First-principles data

Calculations on O in an interstitial position (O_i) in MgPt5 [Cmmm] with r²SCAN yield an E_b of one added O atom of -0.73 eV, a partial atomic volume of a single added O atom of 12.3 Å³ and a change in total cell magnetisation on addition of one oxygen atom of 0.00 μB. Calculations on V3MoO6 [R3] with r²SCAN+U yield a density of 5.40 g/cm³ and an energy relative to competing phases of 13 meV/atom. Experiment gives NaSbTe2 (alloy, Fm-3m) a band gap of 0.47 eV. Calculations on NaSbTe2 [R-3m] with HSE yield a computed band gap E_g of 1.15 eV. Calculations on the (100) surface of Zn2TeSe [P-4m2] with r²SCAN+rVV10 yield an EA (semi-local DFT) of 3.99 eV and a semilocal ionisation potential IP = E_vac − E_V of 5.49 eV. With r²SCAN, we obtain for Pt32Si16F [P4/mmm] (non-spin-polarized) a heat of formation of -0.75 eV/atom. Calculations on Ba7Mg(O2)8 [Cm] (non-spin-polarized) with PBE0 yield a mean atomic volume of 16.8 Å3/atom. Calculations on LiNbN2 [Pnma] with r²SCAN yield a heat of formation of -1.14 eV/atom. With r²SCAN+rVV10, we obtain for Mg2Sn2AsP3(30-1) [C2] a surface energy per unit area of 0.89 J m-2. Calculations on alpha-GaO(OH) [Pnma] with r²SCAN+rVV10 yield a shear modulus of 85 GPa and a Young's modulus of 214 GPa. Calculations on La3Ni3Bi [P63/m] with r²SCAN+rVV10 yield a mean atomic volume of 24.3 Å3/atom. With r²SCAN, we obtain for MgCd2O3(010) [Cmc21] a surface energy per unit area of 1.09 J m-2. Calculations on Sc4TaN5 [R-3m] with r²SCAN yield a Wulff-averaged surface energy of 1.422 J m-2, a proportion of the equilibrium particle surface occupied by the dominant facet type of 100 %, a particle flatness (Wulff model) of 1, a degree of elongation of the equilibrium particle shape of 1, a sphericity of the Wulff shape of 0.81 and a 5 nm particle formation energy of -1.860 eV/atom. With r²SCAN, we obtain for the (10-12) surface of Sc2ZrN3 [P-3m1] a surface energy per unit area of 1.47 J m-2. Calculations on silver gallate [I-42d] with r²SCAN yield a density of 6.43 g/cm³ and a cohesive energy per atom of 4.18 eV/atom. Calculations on KScSe4(101) [P4/nbm] with r²SCAN+rVV10 yield a surface energy per unit area of 0.55 J m-2. With r²SCAN, we obtain for MgZr2Cu(110) [P4mm] an E_vac − E_F of 3.73 eV.